First-principles data

According to r²SCAN, luzonite Ga3AlAs4 [P-43m] (at 2 GPa) has a volume per atom of 22.2 Å³/atom.
According to PET-OMat-S (machine-learned potential), Sb2AlP3 [P3m1] has a volume per atom of 29.4 Å³/atom.
In experiments on unstrained SiC (P63mc), the volume is 10.34 Å³/atom (diffraction). At the GFN1-xTB (tight binding) level, 2H-SiC [P6_3mc] (biaxially strained by +0.8% in the (10-10) plane) shows a volume per atom of 11.5 Å³/atom.
According to PBE, cubic W2MnNi3Ga2 [Pn-3m] has a volume per atom of 12.9 Å³/atom.
According to PBE+D3(BJ), trigonal W2MoReS8 [P3m1] has a volume per atom of 17.2 Å³/atom.
According to GFN1-xTB (tight binding), RuCo2NiSi8 [C2/m] (+1% biaxial strain in the (010) plane) has a volume per atom of 14.7 Å³/atom.
At the PBE+D3(BJ) level, monoclinic InSe [C2/m] shows a volume per atom of 25.9 Å³/atom.
According to LDA, zinc-blende SiGe has a volume per atom of 20.9 Å³/atom.
According to r²SCAN, trigonal WMo7N8 [P3m1] (biaxially strained by -0.5% in the (0001) plane) has a volume per atom of 10.0 Å³/atom.
Experimentally, SrTiO3 (Pm-3m) at ambient pressure has a volume of 11.85 Å³/atom (diffraction). According to rigid-ion Morse (force field), cubic SrTiO3 [Pm-3m] (under an applied pressure of 20 GPa) has a volume per atom of 11.0 Å³/atom.
As measured, unstrained WS2 (P63/mmc) has a volume of 17.68 Å³/atom (diffraction). At the PBE+D3(BJ) level, WS2 [P63/mmc] (+4.5% biaxial strain in the (0001) plane) shows a volume per atom of 18.8 Å³/atom.
According to GFN1-xTB (tight binding), trigonal WMo3S4Se4 [P3m1] (biaxially strained by -2.4% in the (0001) plane) (remark: doubtful: it relaxed to a cell whose proportions differ from the given one's by over 8%) has a volume per atom of 17.8 Å³/atom.
According to PET-OMat-S (machine-learned potential), tetragonal TaVS5 [I4mm] (under an applied pressure of 2 GPa) has a volume per atom of 30.8 Å³/atom.
At the MACE-MPA-0+D3(BJ) (machine-learned potential) level, trigonal ScGaAlN3 [P3m1] shows a volume per atom of 9.7 Å³/atom.
According to EAM (force field), AgCuAl2 [P-6m2] (-0.5% biaxial strain in the (0001) plane) (remark: doubtful: it relaxed to a cell whose proportions differ from the given one's by over 8%) has a volume per atom of 15.5 Å³/atom.
At the PET-OMAD-S+D3(BJ) (machine-learned potential) level, monoclinic SnPtS2Se2 [Pm] (biaxially strained by +4.5% in the (001) plane) shows a volume per atom of 20.0 Å³/atom.
Experiment gives ZnSe (P63mc) a volume of 22.39 Å³/atom (diffraction). At the PET-MAD-S 1.6+D3(BJ) (machine-learned potential) level, wurtzite ZnSe [P6_3mc] shows a volume per atom of 22.4 Å³/atom.
At the PBE level, GaAlSb2 [P-4m2] shows a volume per atom of 30.1 Å³/atom.
At the PBE+D3(BJ) level, monoclinic VPtTe4 [P2/m] (-1.6% uniaxial strain parallel to [100]) shows a volume per atom of 24.4 Å³/atom.
At the PET-OMat-S (machine-learned potential) level, trigonal Cd2Hg2S3Te [P3m1] shows a volume per atom of 28.9 Å³/atom.
At the PBEsol level, orthorhombic SnSi2Ge3 [C222] shows a volume per atom of 23.5 Å³/atom.
According to PBEsol, tetragonal PbSnTe2 [P4/mmm] (+1.5% uniaxial strain parallel to [100]) has a volume per atom of 32.5 Å³/atom.
According to PBEsol, Pb2HfTiO6 [P4/mmm] has a volume per atom of 12.9 Å³/atom.
According to SevenNet-0 (machine-learned potential), monoclinic Y3Sc2AlN6 [Cm] has a volume per atom of 12.8 Å³/atom.